DFT results

Q: What does PBEsol+D3(BJ) give for rhombohedral Ca1 Se1 Te3 Zn3 in R3m (+1.6% (0001) biaxial strain, out-of-plane dimension fixed)?
A: The calculated min. direct gap is 1.120 eV.

Q: What does HSE06+D3(BJ) give for monoclinic ordered In₂Se₂.₅S₀.₅ in Cm?
A: The calculated min. direct gap is 1.248 eV.

Q: What does HSE06 give for rhombohedral ordered Cd₀.₅Zn₀.₅S in R3m (-0.8% axial strain in the [0001] direction)?
A: The calculated min. direct gap is 2.477 eV.

Q: What does LC-ωPBE give for trigonal Ge6 S1 Se1 Te4 in P3m1 (biaxial ε∥ = -2%, (0001) plane)?
A: The calculated min. direct gap is 3.783 eV.

Task: estimate the SOGGA result for Sr2CaTe3 in P-3m1.
Answer: calculated min. direct gap 2.286 eV

Task: estimate the HSE06+D3(BJ) result for monoclinic Mo1 S6 W2 in Cm (+2.4% (001) biaxial strain, out-of-plane dimension fixed).
Answer: calculated min. direct gap 1.954 eV, ΔE vs. the undeformed cell 11.02 meV atom⁻¹ and average in-plane stress (σxx + σyy)/2 (tensile > 0) 4.123 GPa

Q: What does HSE06 give for trigonal ordered AlAs₀.₂₅Sb₀.₇₅ in P3m1?
A: The calculated min. direct gap is 0.922 eV.

Q: What does OFR2 give for ZnV2O6 in Amm2 (at 8 GPa)?
A: The calculated min. direct gap is 1.597 eV.
Measurements on ZnV2O6 (C2/m) at ambient pressure find a smallest direct gap of 2.6 eV (powder, diffuse reflectance).

Task: estimate the HSE06 result for rhombohedral Br6 Ga1 In2 Na1 in R-3 (in the unit cell of NaGaIn₂Cl₆).
Answer: calculated min. direct gap 3.068 eV

Q: What does HSE06 give for rhombohedral ordered Ge₀.₅Si₀.₅C in R3m?
A: The calculated min. direct gap is 3.672 eV.

Task: estimate the evGW0@r2SCAN result for tetragonal silver indium ditelluride in I-42d (biaxial ε∥ = -0.8%, (100) plane).
Answer: calculated min. direct gap 0.917 eV
In experiments on unstrained AgInTe2 (I-42d), the smallest direct gap is 1.12 eV (300 K, absorption).

Task: estimate the PBEsol result for trigonal C1 N2 O2 Y2 in P-3m1.
Answer: calculated min. direct gap 3.928 eV

Q: What does HSE03 give for orthorhombic Ge1 Hf1 O8 Pb2 in Cmmm?
A: The calculated min. direct gap is 1.717 eV.

Task: estimate the DD-r2SCANH result for orthorhombic Au1 Cu1 O4 Rb2 in Amm2.
Answer: calculated min. direct gap 4.435 eV

Task: estimate the LDA result for tetragonal lead titanium oxide (biaxial ε∥ = +1%, (110) plane) (remark: doubtful: it relaxed to a cell whose proportions differ from the given one's by over 8%).
Answer: calculated min. direct gap 1.987 eV

Task: estimate the HSE06 result for cubic magnesium hexafluorostannate in Fm-3m (pressure: 8 GPa).
Answer: calculated min. direct gap 8.114 eV

Task: estimate the MS0 result for trigonal Hf1 Pt1 S4 in P-3m1.
Answer: calculated min. direct gap 1.611 eV

Task: estimate the HSE06+D3 result for rhombohedral C1 I1 N1 in R3m (pressure: 2 GPa).
Answer: calculated min. direct gap 5.606 eV

Task: estimate the PBEsol result for gallium(III) nitride (+1.2% axial strain in the [1-100] direction).
Answer: calculated min. direct gap 1.833 eV
Measurements on unstrained GaN (wurtzite, P63mc) find a band gap of 3.4 eV (optical).

Q: What does rVV10 give for trigonal Ga5 In3 S3 Se5 in P3m1?
A: The calculated min. direct gap is 0.310 eV.

Q: What does RS-DDH give for tetragonal ordered Mg₀.₅Hg₀.₅Se in P-4m2 (+3.6% (001) biaxial strain, out-of-plane dimension fixed)?
A: The calculated min. direct gap is 1.118 eV.

Task: estimate the PBEsol result for Ca2V2O7 in P-1 (+3% uniaxial strain along [010], other dimensions held).
Answer: calculated min. direct gap 2.866 eV
As measured, unstrained Ca2V2O7 (P-1) has a band gap of 2.67 eV (powder, UV-visible absorption edge).

Task: estimate the HSE06 result for tetragonal Mg1 Na2 Se4 Si1 in I-42m (in the unit cell of MgAg₂SiSe₄).
Answer: calculated min. direct gap 3.133 eV

Task: estimate the B1WC result for cubic Ga1 Nb1 Pt1 in F-43m.
Answer: calculated min. direct gap 1.246 eV

Task: estimate the r2SCAN+rVV10 result for SbF3 in Ama2 (at 1 GPa).
Answer: calculated min. direct gap 5.319 eV

Task: estimate the HSE06 result for orthorhombic B1 In3 P3 Sb1 in Amm2.
Answer: calculated min. direct gap 0.951 eV

Task: estimate the SOGGA result for rhombohedral As2 Cs2 K2 Zn1 in R-3m (in the unit cell of Cs₂K₂ZnSb₂).
Answer: calculated min. direct gap 0.657 eV

Q: What does TPSS give for alpha-rhombohedral elemental boron ([11-20] axis strained by +1.5%, remaining dimensions unchanged)?
A: The calculated min. direct gap is 2.100 eV.
In the lab, B (amorphous) shows a smallest direct gap of 2.08 eV (298 K, onset of direct absorption, tentative assignment, 0.37 um film, optical absorption).

Task: estimate the GW (G0W0 from HSE06) result for monoclinic ordered Mg₀.₅Cd₀.₅Se in Cm (pressure: 1 GPa).
Answer: calculated min. direct gap 3.130 eV

Task: estimate the HSE06+D3(BJ) result for rhombohedral titanium nitride bromide in R-3m (-3% axial strain in the [11-20] direction).
Answer: calculated min. direct gap 2.178 eV, ΔE vs. the undeformed cell 7.184 meV atom⁻¹ and longitudinal stress in uniaxial tension (+) or compression (−) -5.095 GPa

Q: What does HSEsol+SOC give for tetragonal Al4 As2 N1 Sb1 in I-4 (in the unit cell of Ga₄NAs₂Sb)?
A: The calculated min. direct gap is 0.640 eV.

Task: estimate the HSE06 result for Al2AsSb in P-4m2 (-1.2% biaxial strain in the (001) plane).
Answer: calculated min. direct gap 1.359 eV, ΔE vs. the undeformed cell 2.280 meV atom⁻¹ and average in-plane stress (σxx + σyy)/2 (tensile > 0) -1.285 GPa